Computed values

Q: What does PET-OMat-S (machine-learned potential) give for Co (space group Fm-3m, #225)?
A: The bulk modulus is 169 GPa.
Experimentally, it has a bulk modulus of 182 GPa (300 K).

Task: estimate the MACE-MPA-0 (machine-learned potential) result for LaYNb2O8 (space group C2).
Answer: bulk modulus 120 GPa